Task: estimate the PBE result for antifluorite Na2S (remark: without LO-TO splitting).
Answer: ω_max(Γ) 197 cm⁻¹

Q: What does PET-OMAD-S (machine-learned potential) give for LiIn5Se8 (F-43m) (remark: without LO-TO splitting)?
A: The ω_max(Γ) is 265 cm⁻¹.

Task: estimate the GFN1-xTB (tight binding) result for TaNb3S8 (P-6m2) (remark: without LO-TO splitting).
Answer: ω_max(Γ) 361 cm⁻¹

Task: estimate the GFN1-xTB (tight binding) result for Ga3AlAs4 (Pmm2) (-2% isotropic strain within the (100) plane) (remark: without LO-TO splitting).
Answer: ω_max(Γ) 342 cm⁻¹

Task: estimate the MACE-MPA-0 (machine-learned potential) result for VTaO4 (Cmc21) (remark: without LO-TO splitting).
Answer: ω_max(Γ) 932 cm⁻¹

Q: What does PET-OMat-S (machine-learned potential) give for TiHf2NbSi4 (Pmmm) (remark: without LO-TO splitting)?
A: The ω_max(Γ) is 364 cm⁻¹.

Q: What does PBE+D4 give for ZnHgS2 (P-4m2) (remark: without LO-TO splitting)?
A: The ω_max(Γ) is 299 cm⁻¹.

Task: estimate the LDA result for CdSnN2 (R3m) (remark: without LO-TO splitting).
Answer: ω_max(Γ) 657 cm⁻¹

Q: What does PET-OMAD-S (machine-learned potential) give for Cs4Si3S3 (Fmm2) (remark: without LO-TO splitting)?
A: The ω_max(Γ) is 514 cm⁻¹.

Q: What does PBEsol give for GaNO4 (I-4) (remark: without LO-TO splitting)?
A: The ω_max(Γ) is 901 cm⁻¹.

Task: estimate the PET-OMat-S (machine-learned potential) result for Mg2TiGeO6 (R3) (remark: without LO-TO splitting).
Answer: ω_max(Γ) 677 cm⁻¹

Task: estimate the non-SCC DFTB (tight binding) result for SiO2 (Fd-3m) (+2.4% axial strain in the [111] direction) (remark: without LO-TO splitting).
Answer: ω_max(Γ) 1264 cm⁻¹
Experimentally, unstrained SiO2 (P42/mnm) has a highest zone-centre phonon of 966.2 cm⁻¹ (Raman).